DFT results

At the DFT (PBEsol) level, orthorhombic Al₆Au₂Pt in Immm shows a volume per atom of 18 Å^3/atom.
At the r²SCANh level, orthorhombic Zn₂TiO₄ (zinc orthotitanate) in Imma shows a volume per atom of 11 Å^3/atom. As measured, Zn2TiO4 (P4322) has a volume of 10.81 Å³/atom (diffraction).